{"formula": "GaCu3N", "sg": "Pm-3m", "xc": "DFT (PBEsol)", "volume [Å³/atom]": 12.1}
{"formula": "PbCaSn2O6", "sg": "P4/mmm", "xc": "DFT (PBEsol)", "volume [Å³/atom]": 13.3}
{"formula": "TiZr3Hf2N6", "sg": "P3m1", "case": "-3.6% isotropic strain within the (0001) plane", "xc": "DFT (PBEsol)", "volume [Å³/atom]": 10.8}
{"formula": "Ru3NbO8", "sg": "Cmmm", "case": "pressurized to 2 GPa", "xc": "PET-OMat-S (machine-learned potential)", "volume [Å³/atom]": 11.0}
{"formula": "Cr3KO8", "sg": "C2/m", "case": "under uniaxial strain of -2% in the [001] direction", "measured": "unstrained Cr3KO8 (C2/m): volume 14.89 Å³/atom (diffraction)", "xc": "CHGNet 0.3.0 (machine-learned potential)", "volume [Å³/atom]": 15.7}
{"formula": "Ni3Fe", "sg": "R-3m", "case": "-0.5% biaxial strain in the (11-20) plane", "measured": "unstrained Ni3Fe (Pm-3m): volume 11.14 Å³/atom (diffraction)", "xc": "DFT (PBEsol)", "volume [Å³/atom]": 10.5}
{"formula": "Ru3ZrC", "sg": "Pm-3m", "case": "pressurized to 4 GPa", "xc": "PBE+rVV10L", "volume [Å³/atom]": 13.4}
{"formula": "GeGaSb3Te7", "sg": "P3m1", "xc": "DFT-LDA", "volume [Å³/atom]": 29.0}
{"formula": "InBN2", "sg": "P3m1", "xc": "DFT (PBE)", "volume [Å³/atom]": 10.7}
{"formula": "CsCl-type MnPt", "case": "pressurized to 10 GPa", "measured": "MnPt (P4/mmm) at ambient pressure: volume 13.79 Å³/atom (diffraction)", "xc": "DFT (PBEsol)", "volume [Å³/atom]": 13.9}
{"formula": "ordered AlP0.2As0.6Sb0.2", "sg": "Cm", "xc": "PBE+D3(BJ)", "volume [Å³/atom]": 23.5}
{"formula": "NbZr2VSi4", "sg": "Pmmm", "xc": "DFT (PBE)", "volume [Å³/atom]": 16.2}